Computed values

## portlandite CaH2O2
r²SCAN+D4 results
V/N: 10.6 A^3/atom
experimental value: volume 10.96 Å³/atom (298 K, diffraction)

## filled skutterudite GdFe4Sb12
PBE+U results
V/N: 22.7 A^3/atom

## In2AlBN4 [Cm, No. 8]
AM05 results
remark: doubtful
directionally averaged hole effective mass (harmonic mean): 1.434 m_0

## 2H-MoTe2 [P63/mmc], +1% uniaxial strain along [11-20]
r²SCAN+rVV10 results
c: 14.17 Å
calculated density: 7.499 g cm⁻³
avg. NN distance r_NN: 2.721 Å
shortest Te nearest-neighbour distance: 2.721 Å
maximum first-shell Te–neighbour separation r_max: 2.729 Å
average transverse strain: -0.233 %
experimental value: unstrained MoTe2 (2H, P63/mmc): a = 3.53, c = 13.96 Å; unstrained MoTe2 (P63/mmc): density 7.7 g/cm³

## ordered Cd0.25Hg0.25Zn0.5Se [P3m1, No. 156], under biaxial strain of +2% in the (11-20) plane, other dimensions fixed
RPBE results
remark: doubtful: the gap is so narrow that the bands may be crossed or inverted
calculated energy band gap: 0.11 eV

## ordered Cd0.5Hg0.5S0.5Te0.5 [Pmm2, No. 25]
PBE+D4 results
frequency of the lowest Γ-point optical mode (negative values denote imaginary frequencies): 23.63 1/cm

## Si3Ge2Sn [P3m1]
PBEsol results
frequency of the lowest Γ-point optical mode (negative values denote imaginary frequencies): 52.49 1/cm

## tetragonal Nb5Ge3
PET-OMAD-S (machine-learned potential) results
heat of formation: -0.55 eV/atom

## Zr2TiN3 [C2/m, No. 12], C2/m ordered phase, 50% dissimilar pairs
r2SCAN results
remark: doubtful: it includes the strain energy of another functional's geometry
E_rel (reference: C2/m ordering, 44% unlike pairs): 5.479 meV/atom

## ordered YSc1.5Al0.5N3 [Cm, No. 8]
r2SCAN results
V/N: 12.3 A^3/atom

## HfWSi4 [Amm2]
PET-OMat-S (machine-learned potential) results
V/N: 15.2 A^3/atom

## ReB4 [Immm, No. 71], under biaxial strain of +2.25% in the (010) plane, other dimensions fixed
MACE-MPA-0 (machine-learned potential) results
E(ε) − E(0): 19.97 meV/atom
mean in-plane stress (negative in compression): 16.21 GPa

## Al6NP3Sb2 [P3m1, No. 156], 6 GPa
r2SCAN results
volumetric strain: -6.825 %

## tetragonal CaTiO3 [I4/mcm, No. 140], uniaxially strained by -2% along [110]
PET-OMAD-S (machine-learned potential) results
E(ε) − E(0): 3.973 meV/atom
longitudinal stress in uniaxial tension (+) or compression (−): -5.913 GPa

## LuIn3 [Pm-3m, No. 221]
revPBE results
heat of formation: -0.29 eV/atom

## GaAl2As3 [P3m1]
PBE results
V/N: 23.6 A^3/atom

## Pb2CGe [Pmn21, No. 31]
LDA results
calculated density: 8.865 g cm⁻³
avg. NN distance r_NN: 2.369 Å
cell parameter a: 3.974 Å
unit cell dimension b: 8.219 Å
c: 5.723 Å
average Pb-site bond length (first coordination sphere): 2.316 Å

## HfTi2VSi8 [Pm, No. 6]
PBEsol results
density of electronic states g(E) within roughly 0.4 eV on either side of the Fermi level: 0.414 states/eV per atom

## rock-salt LaP
LDA results
remark: doubtful
density of electronic states g(E) within roughly 0.2 eV on either side of the Fermi level: 0.103 states/eV per atom

## ordered Zr0.25Ti0.75Si [Pmm2, No. 25]
MACE-MPA-0 (machine-learned potential) results
frequency of the lowest Γ-point optical mode (negative values denote imaginary frequencies): 86.29 1/cm

## Au3In2Sn3 [Pm, No. 6], biaxial ε_∥ = -1.2%, (010) plane
PBE results
maximum first-shell Sn–neighbour separation r_max: 3.287 Å

## InHgO [Pmmm, No. 47], 15 GPa
PET-OMat-S (machine-learned potential) results
V/N: 16.9 A^3/atom

## MnBiSbTe4, nanosheet, isotropic in-plane strain of +3.6%
HSE06 results
calculated energy band gap: 0.82 eV

## ordered Sn0.25Si0.25Ge0.5 [P3m1, No. 156], P3m1 ordered phase, 17% dissimilar pairs
rSCAN results
calculated energy band gap: 0.00 eV